First-principles data

1T-PdSe2 (space group P-3m1), sheet, 1 layer | HSEsol | computed band gap: 1.06 eV; vs experimental value: PdSe2 (puckered pentagonal layered, Pbca): band gap = 0.59 eV (few layers, film, 15 layers, 300 K, optical absorption)
HgMg2Te4Zn (space group P3m1), neutral vacant Mg site (site 2 of 2), 32-site supercell | r2SCAN meta-GGA | mean radial displacement of the defect's first coordination shell (positive outward): -0.183 angstrom | maximum displacement of a host atom from its unrelaxed position: 0.337 angstrom
F6LiP (110) surface (space group Fm-3m), 12.9 Å thick | HISS | E_vac − E_VBM: 11.90 eV
AuGa (space group Pnma), (100) surface, 12.1 Å film | r2SCAN meta-GGA | mean nearest-neighbor separation: 2.600 angstrom | film thickness measured between the outermost atomic centers: 11.20 angstrom | smallest interatomic separation: 2.576 angstrom
InScTe2 (space group R3m), neutral H at an interstitial site, vs. pure elements, 28 atoms/cell | r2SCAN meta-GGA | formation energy E_f: 0.41 eV
Ag3Cu2 (space group P4/mmm), (110) surface, 8.0 Å film | PET-OMat-S (machine-learned potential) | γ_surf: 0.96 J m-2
IrRhIn2 (space group P4/mmm), Ni substituting for Rh, 1 in 8 | r2SCAN meta-GGA | a: 4.595 angstrom | unit-cell edge length c: 3.136 angstrom | avg. dopant–NN distance (8 neighbors): 2.761 angstrom | per-atom volume change ΔV/V_0: -0.325 %
Y6RuSb2 (space group P-62m) | DFT (PBEsol) | DOS near E_F (about ±0.2 eV): 1.070 states/eV per atom | polycrystalline shear modulus in the Voigt-Reuss-Hill approximation: 37.18 GPa | Young's modulus (Voigt–Reuss–Hill average): 94.36 GPa | C11: 114.4 GPa | C12: 50.72 GPa | C13: 46.54 GPa
GeSeO (space group P31) | AM05 (remark: doubtful: it includes the strain energy of another functional's geometry) | excess enthalpy over a mechanical mixture of P3121 GeO2 and P3121 GeSe2: 76.53 meV per atom
Al2GaP2Sb (space group Cm) | MACE-MPA-0 (machine-learned potential) | bulk modulus B: 75 GPa
AlGe2MgY (space group P3m1), Li incorporated on the Mg sublattice, 25% Li doping | r2SCAN meta-GGA | a: 4.242 angstrom | unit-cell edge length c: 6.903 angstrom | avg. dopant–NN distance (7 neighbors): 2.742 angstrom | per-atom volume change ΔV/V_0: -1.170 %
PdV2 (space group Fd-3m), neutral vacant Pd site, 24-site supercell | r2SCAN meta-GGA | mean radial displacement of the defect's first coordination shell (positive outward): -0.014 angstrom | maximum displacement of a host atom from its unrelaxed position: 0.033 angstrom
Br4Cu2KLi (space group I222) | PBEsol+D3(BJ) | computed band gap: 2.01 eV
CuGe2Pt3Sc3 (space group P-62m) | HISS | computed band gap: 0.00 eV
CdMgTe4Zn2 (11-20) surface (space group R3m), 8.8 Å thick | DFT (PBEsol) | computed band gap: 1.84 eV
tetragonal perovskite O3SrZr | r2SCAN meta-GGA | average volume per atom: 14.0 Å³/atom; vs experimental value: O3SrZr (Pnma): volume = 13.79 Å³/atom (diffraction)
ordered InAs0.8Sb0.2 (space group Cm) | r2SCAN meta-GGA | a: 7.586 angstrom | lattice parameter b: 21.93 angstrom | unit-cell edge length c: 4.386 angstrom
MoNb2Ti (space group Fm-3m), Sn incorporated on the Nb sublattice, 1 of 32 replaced | HSE06 hybrid DFT | DOS near E_F (about ±0.4 eV): 1.117 states/eV per atom
CoMg2Zn3 (space group R-3m), neutral Mg on the Zn site, 24-site supercell | WC | DOS near E_F (about ±0.4 eV): 0.467 states/eV per atom
I2PdSe6 (space group P-1), 2D form, 2 layers thick | r2SCAN+D3(BJ) | E_vac − E_VBM: 5.67 eV
C2N3Nb4W (space group P-6m2), Hf incorporated on the W sublattice, 1 of 4 replaced | HSE06 hybrid DFT | substitution energy E_sub: -2.60 eV
D019 Fe3Sn | HSE06 hybrid DFT | DOS near E_F (about ±0.4 eV): 0.344 states/eV per atom | spin polarization around the Fermi energy: -31.06 % | maximum local spin moment: 3.023 μ_B; vs experimental value: ordered moment = 2.27 μB (D0_19, for Fe, 77 K)
HfMoZr (space group I4mm) | r2SCAN+SOC | DOS near E_F (about ±0.2 eV): 1.399 states/eV per atom | ⟨v_F⟩: 3.156 10⁵ m/s
NSc3Si (space group P4/mbm) | DFT (PBEsol) (remark: without LO-TO splitting) | highest phonon wavenumber at q = 0 (without LO–TO splitting): 538 cm^-1